Calculated properties

When CsV3O8 (P21/m) (start: r²SCAN) is calculated with GW (G₀W₀@r²SCAN), the calculated VBM–CBM gap is 3.64 eV.
We ran HSE on K3BiCd2O6 (#12) and found that its calculated smallest direct band-gap energy Eg,dir is 2.68 eV.
When Pb7CuGa16Te16Se16 (#5) is calculated with GGA-PBEsol, the formation energy per atom is -0.39 eV per atom.
When a (130) slab of Ti2Ge3 (#64) is calculated with r²SCAN, the surface formation energy is 1.32 J m-2.
We ran r²SCAN+U+rVV10 on a (011) slab of SrFe2(P2O7)2 (#2) (remark: may be polar) and found that its surface formation energy is 1.13 J m-2.
When a (11-23) slab of Ca2Pd3Cu (#166) is calculated with r²SCAN+rVV10, the surface formation energy is 1.35 J m-2.
When PdAu7 (#225) is calculated with r²SCAN, the average vacancy-set energy is 0.54 eV.
When the (310) surface of MnFe4SiB2 (I4/mcm) is calculated with r²SCAN, the surface formation energy is 2.45 J m-2.
When the (11-20) surface of CdGa4Sb4Se (R3m) is calculated with r²SCAN, the ionization potential is 4.92 eV.
When BaPt (#166) is calculated with r²SCAN+rVV10, the shear modulus is 7 GPa and the E is 19 GPa.
When hexagonal Gd2O3 (P-3m1) is calculated with r²SCAN, the shear modulus is 50 GPa and the E is 135 GPa. In the lab, Gd2O3 (C2/m) shows a shear modulus of 58.8 GPa (polycrystal, room-temperature moduli extrapolated linearly to zero porosity). In the lab, Gd2O3 (phase not stated) shows a Young's modulus of 124 GPa (ceramic, containing about 2% Tb, sintered at 1500 C).
We ran r²SCAN+rVV10 on Hg2GeSe4 (#82) and found that its D_calc is 7.10 g/cm^3, its energy relative to competing phases is -13 meV/atom and its E_coh per atom is 2.62 eV per atom. Experimentally, it has a density of 7.179 g/cm³ (tetragonal, low-temperature modification, calculated from X-ray cell).
We ran PBE0 on AuGe2Si21O48 (#5) and found that its calculated VBM–CBM gap is 1.97 eV.
We ran a hybrid's calculation of manganese's light (HSE06 ΔSCF on r²SCAN+U's structure, scaled to measurement) on Mg2Ge3O8 (#212) and found that its Eem(Mn²⁺) is 2.35 eV.
We ran RPBE on a (112) slab of Ni4AuAl3 (#123) (remark: on (112), nearest to Ni) and found that its dissociative adsorption barrier of gas-phase H2 (RPBE) is 0.218 eV.
We ran r²SCAN+rVV10 on Sr(SH)Br (#186) and found that its magnetic moment per atom is 0.00 μ_B/atom.
When MnPt15Sc16O56 (#166) is calculated with r²SCAN, the formation energy per atom is -2.19 eV per atom.
We ran r²SCAN on Hf2Te3 (#148) and found that its magnetic moment per atom is 0.00 μ_B/atom.
We ran r²SCAN on YIr3B2 (P6/mmm) and found that its magnetic moment per atom is 0.00 μ_B/atom.
When Al35MoN36 (P3m1) is calculated with HSEsol, the formation energy per atom is -1.52 eV per atom.
When Sc2GaAs (#63) is calculated with r²SCAN, the shear modulus is 53 GPa and the E is 132 GPa.
We ran r²SCAN on TaGe (#198) and found that its elongation of the equilibrium crystal shape is 1, its flatness of the crystal's equilibrium form is 1, its mean specific surface energy of the Wulff polyhedron is 1.874 J m-2, its formation energy of a 5 nm nanoparticle is -0.067 eV per atom and its Wulff crystal sphericity is 0.94.
When Li2Mg3Cl8 (C2/m) is calculated with r²SCAN+rVV10, the bulk modulus is 31 GPa.
When Y5Mo2O12 (#5) is calculated with r²SCAN+U, the D_calc is 5.48 g/cm^3 and the energy relative to competing phases is -6 meV/atom.